Calculated properties

FeVC in #156, at 4 GPa | GGA-PBEsol | V/N: 9.6 Å^3/atom
isoferroplatinum (Pt3Fe) | GGA-PBEsol (remark: not the ground state; doubtful) | total magnetic moment per atom: 1.03 μ_B/atom [experimental value: Pt3Fe (disordered, Fm-3m): saturation moment per atom = 1 μB (disordered by plastic deformation, 24.9 at.% Fe)]
ReSr3H7 in #194, -3% uniaxial strain along [0001] | GGA-PBEsol (remark: doubtful) | hole eff. mass (directional harmonic avg.): 1.496 m₀
ZrTiO4 in Pmmn | GGA-PBE (remark: doubtful) | hole eff. mass (directional harmonic avg.): 1.206 m₀
Si2GeSn in #115, +2% biaxial strain in the (001) plane | revPBE | softest optical mode frequency at q = 0 (negative if unstable): 83.08 cm^-1
YGe2SbTe5 in #156 | rev-vdW-DF2 | hole eff. mass (directional harmonic avg.): 0.155 m₀
MoWS4, 2D form, +1.5% uniaxial strain in its plane, at right angles to a shortest lattice vector, other dimensions held | GGA-PBEsol | ionization energy: 5.86 eV
SnRuSr2O6 in #127 | GGA-PBE | ΔH_f: -1.99 eV atom⁻¹
Sr2Rb5As3 in #139, on the lattice of K5Sr2As3 | GGA-PBE (remark: doubtful: the gap is so narrow that the bands may be inverted) | electron effective mass: 0.14 m₀
Sn3Si5 in #35, -2% uniaxial strain along [100] | GGA-PBEsol | V/N: 24.6 Å^3/atom
SnAl2BaO6 in #121 | revPBE | electron effective mass: 0.26 m₀
HfSiCSn in #25, on the lattice of PbSiCSn | vdW-DF-cx | electronic DOS in a window of about ±0.2 eV centered on the Fermi energy: 0.718 states/eV per atom | avg. Fermi velocity v_F: 3.384 10⁵ m/s
GeTiO4 in F-43m | r2SCAN meta-GGA (remark: doubtful: it includes the strain energy of another functional's geometry) | ΔH_f: -2.44 eV atom⁻¹
CrAuS2 in #166 | GGA-PBE | electron effective mass: 0.55 m₀
SnZrBa2O6 in #123, P4/mmm order with 67% unlike pairs | HSE03 | computed band gap E_g: 4.37 eV [experimental value: BaZr0.5Sn0.5O3 (alloy, Pm-3m): band gap = 4.2 eV (UV-vis diffuse reflectance at room temperature)]
PbSO4 in #31 | SevenNet-0 (machine-learned potential) | Hill-averaged shear modulus G_H: 16.86 GPa | isotropic Young's modulus in the Voigt–Reuss–Hill (VRH) scheme: 44.07 GPa | ν_H: 0.307 | longitudinal wave velocity of the polycrystalline aggregate: 3.363 km s⁻¹ | isotropic aggregate V_S: 1.776 km s⁻¹ | Θ_D (elastic): 236.1 K